Calculated properties

When the (100) orthorhombic Al1 As3 B1 Ga1 surface in #44 (11.3-Å-thick slab) is calculated with HSE03, the calculated lowest direct band-gap energy E_dir is 1.149 eV.
We ran rVV10 on In2ZrI6 in R-3 and found that its calculated lowest direct band-gap energy E_dir is 1.414 eV.
When rhombohedral H1 I1 Se1 Zr1 in #160 is calculated with HSE06+D3(BJ), the calculated lowest direct band-gap energy E_dir is 2.652 eV.
When the (100) surface of In2AlPSb2 in I-4m2 (4.4 Å film) is calculated with HSE06, the calculated lowest direct band-gap energy E_dir is 1.491 eV.
We ran HISS on an isolated sheet of tetragonal phosphonium bromide (PH4Br) in #129 (3L) and found that its calculated lowest direct band-gap energy E_dir is 5.028 eV.
We ran r²SCAN on the (001) monoclinic ordered In0.5GaAl0.5O3 surface in #15 (10.4-Å-thick slab) and found that its calculated lowest direct band-gap energy E_dir is 2.213 eV.
We ran HSE06 on the (11-20) surface of MgBe2Zn2S5 in R3m (5.5 Å film) and found that its calculated lowest direct band-gap energy E_dir is 3.639 eV.
We ran HSE12s on cubic Ag1 Mg1 P1 in #216 and found that its calculated lowest direct band-gap energy E_dir is 0.809 eV and its directional harmonic mean hole mass ⟨1/m_h*⟩⁻¹ is 0.176 m_e.
We ran HISS on the (11-20) facet of rhombohedral rubidium hexafluorobismuthate (RbBiF6) in #148 (7.8-Å-thick slab) and found that its calculated lowest direct band-gap energy E_dir is 6.471 eV.
We ran HSE06 on the (11-20) trigonal As1 K1 O6 Se1 surface in #149 (7.3-Å-thick slab) and found that its calculated lowest direct band-gap energy E_dir is 4.219 eV.
When orthorhombic cadmium germanium nitride (CdGeN2) in #33 is calculated with HSEsol+SOC, the calculated lowest direct band-gap energy E_dir is 2.243 eV.
When the (001) monoclinic In1 Na1 O6 Si2 surface in #15 (5.1-Å-thick slab) is calculated with HISS, the calculated lowest direct band-gap energy E_dir is 3.828 eV.
We ran PBEsol on the (100) orthorhombic ordered Mg0.4Cd0.6Te surface in #44 (6.9-Å-thick slab) and found that its calculated lowest direct band-gap energy E_dir is 1.887 eV. Measurements on Mg0.4Cd0.6Te (alloy, F-43m) find a band gap of 2.35 eV (film, 5 K).
When orthorhombic Cd1 Te3 Zn2 in #36 is calculated with r²SCAN, the calculated lowest direct band-gap energy E_dir is 1.576 eV.
We ran optB86b-vdW on the (100) orthorhombic ordered Mg0.2Hg0.8S0.2Te0.8 surface in #44 (9.1-Å-thick slab) and found that its calculated lowest direct band-gap energy E_dir is 0.446 eV.
When the (010) surface of TiGeN2O in Cc (9.0 Å film) is calculated with HSE06, the calculated lowest direct band-gap energy E_dir is 3.134 eV.